compound & symmetry & case & measured & theory & calculated lowest direct band-gap energy E$_{dir}$ [eV] \\
\hline
Sr-Ca-Sn compound SrCaSn & F-43m & (110) slab, 8.2 Å film & - & hybrid DFT (HSE06) & 0.592 \\
cadmium mercury zinc sulfide (Cd$_3$HgZnS$_5$) & R3m & (11-20) slab, 4.1 Å film & - & hybrid DFT (HSE06) & 2.895 \\
(100)-oriented Rb$_2$MgHF$_3$ surface & Immm & 10.1 Å film & - & hybrid DFT (HSE06) & 4.655 \\
matlockite-type PbFI & - & - & - & GLLB-SC & 3.372 \\
ordered AlP$_{0.6}$As$_{0.4}$ & - & (010)-oriented film, about 8 Å thick ({110} on the underlying cubic axes) & - & DFT (r2SCAN) & 1.824 \\
CuGaTe2 & P3m1 & (11-20) surface, 4.2 Å film & bulk CuGaTe2 (chalcopyrite, I-42d): band gap = 1.18 eV & hybrid DFT (HSE06) & 2.580 \\
α-silver metavanadate & - & - & - & hybrid DFT (HSE06) & 3.353 \\
rubidium palladium fluoride (Rb$_2$PdF$_6$) & Fm-3m & (111) slab, 14.8 Å film & - & BEEF-vdW & 2.468 \\
Hg1 Sn1 Te4 Tl2 & I-42m, No. 121 & (100) facet, 12.6 Å thick film & - & DFT (r2SCAN) & 1.043 \\
tin zirconium fluoride (Sn$_2$ZrF$_8$) & C2/m & - & - & r²SCAN+rVV10 & 4.233 \\
InSiTe$_3$ & C2/m & - & - & HISS & 1.420 \\
(100)-oriented germanium-III surface & - & 11.9 Å film, hydrogen-capped & - & rMS-RPBEl & 1.159 \\
Sn$_3$S$_4$Se$_2$ & C2/m & - & - & DFT (LDA) & 0.904 \\
MgZn2S2Se & Imm2 & - & - & DFT (LDA) & 1.822 \\
(010)-oriented tin monoxide surface & P2$_1$2$_1$2$_1$ & 13.6 Å film & bulk SnO (P4/nmm): smallest direct gap = 2.27 eV & sX-LDA & 1.503 \\
BeGeAs2 & I-42d & - & - & TASK & 1.762 \\
(100)-oriented CoPTe surface & Pca2$_1$ & 5.8 Å film & - & GW (G0W0 from r²SCAN) & 0.715 \\
(010)-oriented ordered In$_{0.25}$Al$_{0.75}$P surface & Cm & 5.9 Å film & - & HISS & 2.277 \\
KAcSeTe & R3m & (11-20) surface, 7.0 Å film & - & DFT (PBEsol) & 1.470 \\
ordered InP$_{0.75}$Sb$_{0.25}$ & - & (11-20)-oriented film, about 11 Å thick ({110} on the underlying cubic axes), with As for the outermost Sb & - & HSE12s & 1.392 \\
CuBiO3 & P21/c & (001) surface, 8.4 Å film & - & hybrid DFT (HSE06) & 2.144 \\
LuOBr & R-3m & sheet, 2 layers & - & optB88-vdW & 4.007 \\
Ge3Si & Pmm2 & - & - & r²SCAN+D3(BJ) & 0.432 \\
HfTi$_2$SiO$_8$ & Cmm2 & - & - & rMS-RPBEl & 2.137 \\
Tl$_2$HgGeTe$_4$ & I-42m & - & - & HISS & 1.083 \\
(100)-oriented NaAg$_2$AsO$_4$ surface & I-42m & 4.9 Å film & - & DFT (r2SCAN) & 1.368 \\
lithium hafnium chloride & R-3 & - & - & r²SCAN+D3(BJ) & 4.658 \\
(010)-oriented Ba$_2$GeNAs surface & P2$_1$/m & 6.3 Å film & - & HSE12 & 0.977 \\
KTlAu2Te2 & P-3m1 & (11-20) surface, 11.6 Å film & - & hybrid DFT (HSE06) & 1.412 \\
(010)-oriented Rb$_2$HOBr surface & P2$_1$/m & 6.6 Å film & - & DFT (LDA) & 2.761 \\
(101)-oriented α-cristobalite silica surface & - & 12.3 Å film & bulk SiO2 (P42/mnm): optical gap = 8.75 eV (single crystal, 290 K, optical absorption threshold) & hybrid DFT (HSE06) & 7.334 \\
(0001)-oriented cesium nonachlorodibismuthate surface & P321 & 9.4 Å film & bulk Cs3Bi2Cl9 (Pnma): smallest direct gap = 4.42 eV (295 K, continuum onset) & hybrid DFT (HSE06) & 4.127 \\